Simulation summary

When Zn$_{2}$GaO$_{2}$N (space group Cmc2$_{1}$, orthorhombic) is calculated with r2SCAN, the bulk modulus is 160 GPa.
When Mo$_{5}$B$_{6}$ (space group Cmmm, orthorhombic) is calculated with PBEsol, the bulk modulus is 329 GPa.
We ran r2SCAN+rVV10 on Hg7Cd24RuTe32 (space group P-43m) and found that its bulk modulus is 43 GPa.
When V$_{2}$SiO$_{7}$ (space group Pa$\bar{3}$, cubic) is calculated with r2SCAN, the bulk modulus is 70 GPa.
We ran r2SCAN on CrOF (space group Pmmn, orthorhombic) and found that its bulk modulus is 65 GPa.
We ran r2SCAN on YCrB$_{4}$ (space group Pbam, orthorhombic) and found that its bulk modulus is 203 GPa.
When Ba3SiS5 (space group Pnma) is calculated with r2SCAN, the bulk modulus is 43 GPa.
We ran r2SCAN on CaLaFeSnO$_{6}$ (space group Pc, monoclinic) and found that its bulk modulus is 171 GPa.
We ran r2SCAN on NbPd6Au5 (space group Cmmm) and found that its bulk modulus is 176 GPa.
When SrCaCrNbO$_{6}$ (space group Pc, monoclinic) is calculated with r2SCAN+U, the bulk modulus is 179 GPa.
We ran PBEsol on CoNiAs$_{2}$ (space group P$\bar{3}$m1, trigonal) and found that its bulk modulus is 170 GPa.
When W$_{3}$B$_{2}$ (space group Fddd, orthorhombic) is calculated with r2SCAN, the bulk modulus is 334 GPa.
We ran r2SCAN on Ti2GaN (space group P63/mmc) and found that its bulk modulus is 172 GPa. In the lab, Ti2GaN (P63/mmc) shows a bulk modulus of 189 GPa (powder, synchrotron XRD in a diamond anvil cell to 50 GPa).